| Compound | Space group | Case | measured | Method | Remark | top zone-centre optical mode [cm⁻¹] |
|---|---|---|---|---|---|---|
| trigonal CdMgSe₂ | No. 156 | - | - | DFT (PBEsol) | without LO-TO splitting | 310 |
| cubic Al₄N₃P | No. 215 | - | - | MACE-MPA-0 (machine-learned potential) | without LO-TO splitting | 568 |
| Pb3MgO4 | P4/mmm | - | - | rVV10 | without LO-TO splitting | 554 |
| NbS2 | P-3m1 | - | NbS2 (3-layer polytype, R3m): highest zone-centre phonon 450 cm⁻¹ (Raman spectroscopy) | rev-vdW-DF2 | without LO-TO splitting | 393 |
| TaPbSe2 | P-6m2 | -1% uniaxial strain along [11-20] | - | DFT (r2SCAN) | without LO-TO splitting | 278 |
| InAlO3 | R3m | - | - | DFT (LDA) | without LO-TO splitting | 670 |
| rhombohedral O₆Pb₂SnTi | No. 160 | - | - | MACE-MPA-0 (machine-learned potential) | without LO-TO splitting | 720 |
| monoclinic GeSi₃Ti₂W₂ | No. 6 | - | - | PET-OMat-S (machine-learned potential) | without LO-TO splitting | 408 |
| trigonal selenium | No. 152 | - | highest zone-centre phonon 29.5 meV (trigonal, A1 mode, Raman) | r2SCAN+rVV10 | without LO-TO splitting | 230 |
| trigonal Ga₂InP₃ | No. 156 | -2.4% (11-20) biaxial strain | - | GFN1-xTB (tight binding) | without LO-TO splitting | 380 |
| GaSb | I4mm | at 1.5 GPa | GaSb (F-43m): highest zone-centre phonon 226 cm⁻¹ (by Raman scattering, on a bulk sample) | optB88-vdW | without LO-TO splitting | 173 |
| BCInO | - | freestanding sheet | - | DFT (PBE) | without LO-TO splitting | 813 |
| trigonal Al₃GaIn₂N₆ | No. 156 | - | - | DFT (PBE) | without LO-TO splitting | 788 |
| SrSnO3 | Pm-3m | on the lattice of SrTiO3 | - | DFT (PBE) | without LO-TO splitting | 834 |
| HfPtS2Se2 | Pm | +2.25% shear strain between [010] and [100] | - | PBE+D3(BJ) | without LO-TO splitting | 327 |
| SbScSeTe₂ | - | freestanding sheet, both in-plane lattice constants changed by +2% | - | SevenNet-0 (machine-learned potential) | without LO-TO splitting | 197 |